Computed values

crystal, symmetry, case, experiment, theory, mean atomic volume [Å3/atom]
SnMgBr6, "R-3, #148", -, -, r2SCAN, 29
HfSnSe4, P2/m, -, -, vdW-DF2, 29
In2BNAs2, "Cm, #8", -, -, PET-OMat-S (machine-learned potential), 19
AlWO4, "Cmmm, #65", ε_biax = -1% in the (001) plane, unstrained AlWO4 (C2/m): volume 9.78 Å³/atom (diffraction), r2SCAN-L, 10
GaIn3N3Sb, "R3m, #160", -, -, r2SCAN, 18
orthorhombic RuB2, -, ε_biax = -0.5% in the (010) plane, unstrained RuB2 (Pmmn): volume 8.97 Å³/atom (diffraction), CHGNet 0.3.0 (machine-learned potential), 9
AlRhTa, "Imma, #74", -, -, GAM, 15
Y2Ba2O5, "C2/m, #12", -, -, r2SCAN, 17
Sn2BeMgP2As2, "P1, #1", ε_biax = +1% in the (001) plane, -, PET-OMat-S (machine-learned potential), 24
SbGa3Se4Te2, "Cm, #8", -, -, r2SCAN, 30
BaO3, Aea2, at 5 GPa, -, PBE0+SOC, 16
rock-salt NbC, Fm-3m, +1.5% uniaxial strain along [111], unstrained NbC (Fm-3m): volume 11.16 Å³/atom (diffraction), BEEF-vdW, 11
Zn5S3Se2, "Cm, #8", -, -, r2SCAN, 21
Ag3PS4, Pmn21, -, volume 21.32 Å³/atom (diffraction), r2SCAN+D4, 21
Sn2Sb2Te3Se2, "Cm, #8", -, -, MACE-MPA-0 (machine-learned potential), 33
SnSiC, "P-3m1, #164", +1.5% uniaxial deformation along [1-100], -, SOGGA, 18
TaTiBa2O6, "Fm-3m, #225", -, -, rMS-RPBEl, 14
Al5PBi2Sb2, "R3m, #160", -, -, PET-OMat-S (machine-learned potential), 29
AlGa2InN2As2, "Pm, #6", at 4 GPa, -, LDA, 16
BaPtInSn2, Imm2, +1.6% biaxial strain in the (001) plane, -, PET-OMAD-S (machine-learned potential), 27
CaPtN, P42/mmc, +3% biaxial strain in the (110) plane, -, PBEsol, 17
CdCu2SiSeTe3, "Cm, #8", -1% uniaxial deformation along [100], -, r2SCAN, 26
TiHfN, "Cmmm, #65", -, -, r2SCAN, 14
GaLiS2, "I-42d, #122", -, GaLiS2 (Pna21): volume 20.01 Å³/atom (diffraction), rSCAN, 20